Calculated properties

formula  symmetry  system  lab value  functional  remark  result
Y3MgO  #166  substitutional Ca impurity at the Mg site, 1 in 7  -  DFT (LDA)  -  density of states within about 0.4 eV of the Fermi energy 0.834 states/eV per atom
SnAg5Se6  #12  neutral antisite Se on the Ag sublattice (site 3 of 3), 36-atom cell  -  DFT-PBEsol  -  density of states within about 0.4 eV of the Fermi energy 0.408 states/eV per atom
Mg9In2Al  P4/mmm  neutral Al interstitial, 48-atom cell  -  r2SCAN+SOC  -  density of states within about 0.4 eV of the Fermi energy 0.371 states/eV per atom
BiPdMg2  #123  -  -  DFT-HSE06  -  density of states within about 0.4 eV of the Fermi energy 0.316 states/eV per atom
IrMn2Hf3  #123  substitutional Ni impurity at the Mn site, 1 in 8  -  DFT-PBEsol  -  density of states within about 0.4 eV of the Fermi energy 0.762 states/eV per atom; net magnetic moment of the simulation cell (spin only) 0.000 Bohr magnetons; largest single-site spin moment (m_max) 0.000 Bohr magnetons
Ti5Al  Cmmm  -  -  rSCAN  -  density of states within about 0.4 eV of the Fermi energy 1.188 states/eV per atom
Pd4Sr2P3Sb  #115  neutral H interstitial, 30-atom cell  -  vdW-DF2  -  density of states within about 0.4 eV of the Fermi energy 0.463 states/eV per atom
Cu2RhSc  #123  neutral antisite Rh on the Cu sublattice, 32-atom cell  -  DFT-r2SCAN  -  density of states within about 0.4 eV of the Fermi energy 0.180 states/eV per atom
AlCu2Ti  #225  substitutional Ga impurity at the Ti site, 1 in 8  -  DFT-r2SCAN  -  density of states within about 0.4 eV of the Fermi energy 0.387 states/eV per atom
α-SnO  #129  substitutional Br impurity at the O site, 1 in 16  -  DFT (LDA)  -  density of states within about 0.4 eV of the Fermi energy 0.101 states/eV per atom
GaNiSc2  #123  neutral vacant Ga site, 32-atom cell  -  DFT-PBEsol  -  density of states within about 0.4 eV of the Fermi energy 0.681 states/eV per atom
La4Pt3Zn  Pmm2  -  -  DFT-r2SCAN  -  density of states within about 0.4 eV of the Fermi energy 0.771 states/eV per atom
Zn2Au2La  #139  neutral vacant Au site, 25-atom cell  -  DFT-r2SCAN  -  density of states within about 0.4 eV of the Fermi energy 0.544 states/eV per atom
Cu3Au-type Cu3Pt  -  substitutional Cr impurity at the Pt site, 1 in 8  -  DFT-r2SCAN  doubtful: the average over energy may be far from the value at the Fermi level itself, and can even change the other way  density of states within about 0.4 eV of the Fermi energy 0.423 states/eV per atom
FeTaGe  #186  substitutional Nb impurity at the Ta site, 1 in 12  -  SOGGA  -  density of states within about 0.4 eV of the Fermi energy 0.738 states/eV per atom; spin polarisation near the Fermi level -39.54 %; net magnetic moment of the simulation cell (spin only) 11.09 Bohr magnetons; largest single-site spin moment (m_max) 0.952 Bohr magnetons
Y2Nb3C4  C2/m  -  -  DFT-HSE06  -  density of states within about 0.4 eV of the Fermi energy 0.255 states/eV per atom
SnFe3  #194  -  ordered moment 2.27 μB (single crystal, for Fe, 2 K, SQUID saturation magnetisation per Fe)  DFT-r2SCAN  -  density of states within about 0.4 eV of the Fermi energy 0.520 states/eV per atom; spin polarisation near the Fermi level -27.40 %; largest single-site spin moment (m_max) 2.641 Bohr magnetons
Cu6NiPt  #12  -  -  vdW-DF-C09  -  density of states within about 0.4 eV of the Fermi energy 0.535 states/eV per atom
VRh3  Pm-3m  Mn substituting for V, 1 in 8  -  DFT-r2SCAN  -  density of states within about 0.4 eV of the Fermi energy 0.733 states/eV per atom; spin polarisation near the Fermi level 7.81 %; net magnetic moment of the simulation cell (spin only) 4.046 Bohr magnetons; largest single-site spin moment (m_max) 4.006 Bohr magnetons
V5Mo  P-3m1  neutral Mo vacancy, 36-atom cell  -  DFT-PBEsol  -  density of states within about 0.4 eV of the Fermi energy 1.427 states/eV per atom
LaPt2Ag3  P6/mmm  -  -  SCAN+rVV10  -  density of states within about 0.4 eV of the Fermi energy 0.319 states/eV per atom
ordered Ir2Si0.25Ge0.75  #6  -  -  r2SCAN+SOC  -  density of states within about 0.4 eV of the Fermi energy 0.505 states/eV per atom
Rh3Ru11  #156  substitutional Au impurity at the Ru site (site 5 of 11), 9.09% Au  -  DFT-r2SCAN  -  density of states within about 0.4 eV of the Fermi energy 0.936 states/eV per atom
Pt2CoW  #139  substitutional Zr impurity at the W site, 1 in 9  -  r2SCAN+rVV10  -  density of states within about 0.4 eV of the Fermi energy 0.863 states/eV per atom; spin polarisation near the Fermi level -37.44 %; net magnetic moment of the simulation cell (spin only) 13.54 Bohr magnetons; largest single-site spin moment (m_max) 1.741 Bohr magnetons
CoTi6Sb2  #189  neutral antisite Sb on the Ti sublattice (14-fold site), 27-atom cell  -  DFT-HSE06  -  density of states within about 0.4 eV of the Fermi energy 0.553 states/eV per atom
L12 MnNi3  Pm-3m  Ru substituting for Ni, 1 in 24  -  DFT-PBEsol  -  density of states within about 0.4 eV of the Fermi energy 1.101 states/eV per atom; spin polarisation near the Fermi level 19.34 %; net magnetic moment of the simulation cell (spin only) 34.02 Bohr magnetons; largest single-site spin moment (m_max) 3.021 Bohr magnetons
CuPt3Y2Ge4  #21  substitutional Ni impurity at the Pt site (4-fold site), 1 in 9  -  DFT-PBEsol  -  density of states within about 0.4 eV of the Fermi energy 0.434 states/eV per atom
Ta2Co  I4/mcm  Pb substituting for Ta, 6.25% Pb  -  LAK  -  density of states within about 0.4 eV of the Fermi energy 0.855 states/eV per atom
Y6SbTe3S2  C2/m  neutral Y interstitial, 36-atom cell  -  r2SCAN+SOC  -  density of states within about 0.4 eV of the Fermi energy 0.434 states/eV per atom
SnTi3  #221  substitutional Ba impurity at the Ti site, 1 in 24  -  DFT-PBEsol  -  density of states within about 0.4 eV of the Fermi energy 1.397 states/eV per atom
TiNb5Mo6  Immm  neutral Nb vacancy (site 2 of 3), 24-atom cell  -  r2SCAN+SOC  -  density of states within about 0.4 eV of the Fermi energy 0.928 states/eV per atom
Co5Ti3B2  #127  neutral C interstitial, 40-atom cell  -  DFT-PBEsol  -  density of states within about 0.4 eV of the Fermi energy 0.620 states/eV per atom